DFT results

When the Cu-Al compound CuAl3 [I4/mmm] is calculated with PET-OMAD-S (machine-learned potential), the elastic tensor component C44 is 21.72 GPa, the Poisson's ratio νH in the Hill approximation is 0.361, the vL (polycrystal) is 5.565 km/s, the polycrystalline transverse sound velocity is 2.594 km/s and the Debye temperature from elastic constants is 354.6 K.
When the niobium phosphide NbP [I41md] is calculated with DFT-PBEsol, the elastic tensor component C44 is 110.3 GPa, the Poisson's ratio νH in the Hill approximation is 0.264, the vL (polycrystal) is 7.324 km/s, the polycrystalline transverse sound velocity is 4.149 km/s and the Debye temperature from elastic constants is 550.4 K. Measurements on it find a C44 of 109 GPa (tetragonal non-centrosymmetric, single crystal, 77 K, ultrasound pulse-echo).
We ran PET-OMat-S (machine-learned potential) on ZrTaN2 [P-6m2] and found that its elastic tensor component C44 is 126.4 GPa, its Poisson's ratio νH in the Hill approximation is 0.278, its vL (polycrystal) is 6.714 km/s, its polycrystalline transverse sound velocity is 3.724 km/s and its Debye temperature from elastic constants is 550.0 K.
When Ta3WC2 [P3m1] is calculated with PET-MAD-S 1.6 (machine-learned potential), the elastic tensor component C44 is 105.9 GPa, the Poisson's ratio νH in the Hill approximation is 0.295, the vL (polycrystal) is 5.301 km/s, the polycrystalline transverse sound velocity is 2.858 km/s and the Debye temperature from elastic constants is 399.6 K.
We ran PET-OMAD-S (machine-learned potential) on AlB2P2As [I-4m2] and found that its elastic tensor component C44 is 86.67 GPa, its Poisson's ratio νH in the Hill approximation is 0.250, its empirically estimated Vickers hardness is 10.94 GPa, its vL (polycrystal) is 7.953 km/s, its polycrystalline transverse sound velocity is 4.593 km/s and its Debye temperature from elastic constants is 616.3 K.
When the lithium yttrium sulfide LiYS2 [R-3m] is calculated with DFT-PBEsol, the elastic tensor component C44 is 24.41 GPa, the highest Γ-point phonon frequency of the simulation cell is 308.7 cm-1, the Poisson's ratio νH in the Hill approximation is 0.242, the vL (polycrystal) is 5.327 km/s, the polycrystalline transverse sound velocity is 3.107 km/s and the Debye temperature from elastic constants is 380.6 K.
When rock-salt ScSe [Fm-3m] is calculated with DFT-PBE, the elastic tensor component C44 is 22.61 GPa, the Poisson's ratio νH in the Hill approximation is 0.291, the vL (polycrystal) is 5.201 km/s, the polycrystalline transverse sound velocity is 2.823 km/s and the Debye temperature from elastic constants is 342.8 K.
We ran DFT (LDA) on the Mg-Ag-Sn compound MgAgSn [F-43m] and found that its elastic tensor component C44 is 32.13 GPa, its Poisson's ratio νH in the Hill approximation is 0.334, its vL (polycrystal) is 4.072 km/s, its polycrystalline transverse sound velocity is 2.033 km/s and its Debye temperature from elastic constants is 244.4 K.
When the Sc-Ag compound ScAg2 [I4/mmm] is calculated with PET-OMAD-S (machine-learned potential), the elastic tensor component C44 is 55.66 GPa and the Poisson's ratio νH in the Hill approximation is 0.326.
When AgCuSn [F-43m] is calculated with DFT-r2SCAN, the elastic tensor component C44 is 24.58 GPa, the Drude ħω_p (rms average over x, y and z) is 8.367 eV, the orientationally averaged ρλ figure of merit is 8.592 10⁻¹⁶ Ω m², the Poisson's ratio νH in the Hill approximation is 0.378, the vL (polycrystal) is 3.764 km/s and the polycrystalline transverse sound velocity is 1.670 km/s.
We ran DFT-PBEsol on rock-salt SnSb and found that its elastic tensor component C44 is 16.09 GPa, its Poisson's ratio νH in the Hill approximation is 0.292, its vL (polycrystal) is 3.719 km/s, its polycrystalline transverse sound velocity is 2.014 km/s and its Debye temperature from elastic constants is 220.0 K. When SnSb (rhombohedral, incommensurately modulated superlattice, R-3m) is measured, the Debye temperature is 208 K (calorimetric, specific heat).
We ran DFT-PBEsol on In2AlP2Sb [P3m1] and found that its elastic tensor component C44 is 23.03 GPa, its Poisson's ratio νH in the Hill approximation is 0.303, its empirically estimated Vickers hardness is 4.052 GPa, its vL (polycrystal) is 4.534 km/s, its polycrystalline transverse sound velocity is 2.410 km/s and its Debye temperature from elastic constants is 269.4 K.
When the Ta-Nb-Mo compound TaNbMo2 [Fm-3m] is calculated with DFT-PBEsol, the elastic tensor component C44 is 67.71 GPa, the Drude ħω_p (rms average over x, y and z) is 8.259 eV, the orientationally averaged ρλ figure of merit is 6.489 10⁻¹⁶ Ω m², the Poisson's ratio νH in the Hill approximation is 0.338, the vL (polycrystal) is 5.493 km/s and the polycrystalline transverse sound velocity is 2.717 km/s.
When LaScO3 [P-6m2] is calculated with PET-OMAD-S (machine-learned potential), the elastic tensor component C44 is 27.39 GPa, the Poisson's ratio νH in the Hill approximation is 0.364, the vL (polycrystal) is 6.500 km/s, the polycrystalline transverse sound velocity is 3.009 km/s and the Debye temperature from elastic constants is 380.6 K.
When breithauptite (NiSb) is calculated with MACE-MPA-0 (machine-learned potential), the elastic tensor component C44 is 65.29 GPa, the Poisson's ratio νH in the Hill approximation is 0.276, the vL (polycrystal) is 4.680 km/s, the polycrystalline transverse sound velocity is 2.605 km/s and the Debye temperature from elastic constants is 331.1 K.
We ran EAM (force field) on NiPd [I41/amd] and found that its elastic tensor component C44 is 70.45 GPa and its Poisson's ratio νH in the Hill approximation is 0.367.
We ran MACE-MPA-0 (machine-learned potential) on GaB2N2P [I-4m2] and found that its elastic tensor component C44 is 122.4 GPa, its Poisson's ratio νH in the Hill approximation is 0.271, its empirically estimated Vickers hardness is 13.70 GPa, its vL (polycrystal) is 8.161 km/s, its polycrystalline transverse sound velocity is 4.571 km/s and its Debye temperature from elastic constants is 713.2 K.
When AlB2-type MgB2 [P6/mmm] is calculated with DFT-r2SCAN (remark: doubtful), the elastic tensor component C44 is 74.96 GPa and the Poisson's ratio νH in the Hill approximation is 0.172. Experimentally, it has a Poisson's ratio of 0.181 (ceramic, resonant ultrasound spectroscopy).
When AlB2-type HfB2 [P6/mmm] is calculated with PET-OMAD-S (machine-learned potential), the elastic tensor component C44 is 221.1 GPa, the highest Γ-point phonon frequency of the simulation cell is 762.4 cm-1, the Poisson's ratio νH in the Hill approximation is 0.148, the vL (polycrystal) is 6.656 km/s, the polycrystalline transverse sound velocity is 4.279 km/s and the Debye temperature from elastic constants is 654.6 K. As measured, it has a Poisson's ratio of 0.12 (AlB2 type) and a Debye temperature of 499 K (calorimetric, low temperature, acoustic modes only convention, low-temperature heat capacity).
We ran PET-OMAD-S (machine-learned potential) on wurtzite InP [P63mc] and found that its elastic tensor component C44 is 26.57 GPa, its Poisson's ratio νH in the Hill approximation is 0.295, its empirically estimated Vickers hardness is 4.548 GPa, its vL (polycrystal) is 4.663 km/s, its polycrystalline transverse sound velocity is 2.515 km/s and its Debye temperature from elastic constants is 284.3 K. When InP (F-43m) is measured, the Poisson's ratio is 0.36 and the longitudinal speed of sound is 5.13 km/s. When InP (cubic, F-43m) is measured, the Debye temperature is 420 K (300 K). When InP (zincblende, F-43m) is measured, the Knoop hardness is 535 kgf/mm² (300 K) and the transverse speed of sound is 3.1 km/s (300 K).
When Cu3Au-type ZrIr3 is calculated with DFT-PBEsol, the elastic tensor component C44 is 220.5 GPa, the Poisson's ratio νH in the Hill approximation is 0.265, the vL (polycrystal) is 5.345 km/s, the polycrystalline transverse sound velocity is 3.024 km/s and the Debye temperature from elastic constants is 404.3 K.
When zircon-type ScPO4 [I41/amd] is calculated with PET-OMAD-S (machine-learned potential), the elastic tensor component C44 is 96.16 GPa, the Poisson's ratio νH in the Hill approximation is 0.275, the vL (polycrystal) is 8.528 km/s, the polycrystalline transverse sound velocity is 4.753 km/s and the Debye temperature from elastic constants is 720.4 K.
We ran DFT-PBE on fcc Pd and found that its elastic tensor component C44 is 66.71 GPa, its Poisson's ratio νH in the Hill approximation is 0.376, its vL (polycrystal) is 4.479 km/s, its polycrystalline transverse sound velocity is 2.000 km/s and its Debye temperature from elastic constants is 269.5 K. Experimentally, it has a C44 of 72 GPa (fcc, 300 K), a Poisson's ratio of 0.375, a longitudinal speed of sound of 4.599 km/s (298 K, quasi-isotropic), a transverse speed of sound of 1932 m/s (polycrystal, 293 K) and a Debye temperature of 275 K (fcc, 298 K, calorimetric).
We ran DFT-PBEsol on In2AlAs2Sb [I-4m2] and found that its elastic tensor component C44 is 33.42 GPa, its Poisson's ratio νH in the Hill approximation is 0.293, its empirically estimated Vickers hardness is 3.974 GPa, its vL (polycrystal) is 4.169 km/s, its polycrystalline transverse sound velocity is 2.254 km/s and its Debye temperature from elastic constants is 246.0 K.